compound  symmetry  method  average volume per atom [Å^3/atom]  experiment
MgTi2Ta2N6  C2  r2SCAN  11  -
RbAgH3  I4/mmm  r2SCAN+rVV10  15  -
BaCaNb2O6  Pmn2_1  r2SCAN  13  -
Pd5GeSb  P4/mmm  vdW-DF-cx  16  -
BaBe8As2P4  Immm  r2SCAN+rVV10  15  -
Sc3ZnAl7Ge  Pmmm  r2SCAN  17  -
AgZn2Al  R-3m  r2SCAN  15  -
YZr2Co2NiSb3  P3m1  r2SCAN  19  -
Sc3SiB5  P-3m1  r2SCAN+rVV10  11  -
Si5C2N4  P31m  HSE06  11  -
Ag2CuAsS4  Pc  HSE06  21  -
MgGaF3  R3m  r2SCAN  13  -
SbTe  P-3m1  rev-vdW-DF2  32  -
HfNbV4  F-43m  r2SCAN  16  -
Th3V4O16  P2_1  r2SCAN  14  -
MgCdSb4  C2  r2SCAN+rVV10  31  -
CuBSeS  I212121  r2SCAN  15  -
GeS2  I-42d  r2SCAN  24  volume = 22.88 Å³/atom (diffraction)
Nd2O3  P-3m1  r2SCAN  15  Nd2O3 (P321): volume = 15.35 Å³/atom (diffraction)
BNH  Cm  r2SCAN+D4  9  -
MnB  I4_1/amd  r2SCAN  8  MnB (Pnma): volume = 8.58 Å³/atom (diffraction)
La2Si2O7  C2/m  r2SCAN  15  La2Si2O7 (P-1): volume = 13.17 Å³/atom (diffraction)
Re8OsPt  P-3m1  r2SCAN  15  -
K4Pd2TeSe2S  Pmm2  vdW-DF3-opt2  27  -